Compound; Symmetry; System; Functional; Remark; Result; measured
Pt3Zn3Al2; Pm; neutral Pt-on-Al antisite (13-fold site), 32-atom cell, from the pure elements; DFT-r2SCAN; -; E_f 0.83 eV; -
W2SSe3; P3m1; Cl substituting for Se (site 2 of 3), 1 in 12; r²SCAN+D3(BJ); doubtful; "net magnetic moment of the simulation cell (spin only) 0.000 μ_B; largest atomic spin magnetic moment 0.000 μ_B"; -
MgGeO3; C2/m; -; SevenNet-0 (machine-learned potential); -; bulk modulus B 114 GPa; MgGeO3 (ilmenite, R-3): bulk modulus = 195 GPa
In₆SbAs₂P₃; P31m; -; DFT-HSE06; -; "calculated maximum gap around the Fermi energy 0.599 eV; calculated E_gap (HOMO-LUMO) 0.599 eV"; -
scheelite-type YVO4; I41/a; (001) surface, 5.7 Å film; DFT-PBE; -; "avg. NN distance rNN 1.813 Å; film thickness t from the outermost nuclear positions 4.623 Å; smallest interatomic separation 1.699 Å"; -
ordered BTa₀.₅Nb₀.₅O₄; I4̄m2; -; DFT-PBE; -; ΔEf -2.67 eV per atom; -
ordered MgSnSi₀.₅Ge₀.₅O₅; Cm; -; rigid-ion Morse (force field); doubtful: the cell and its end members may not have kept one structure; ΔE_mix vs. Amm2 MgSnGeO₅ and Amm2 MgSnSiO₅ -0.025 meV atom⁻¹; -
In₄AlN₂Sb₃(112̄0) slab; R3m; 6.2 Å film; r²SCAN+D3(BJ)-ATM; -; electron affinity (EA) 4.61 eV; -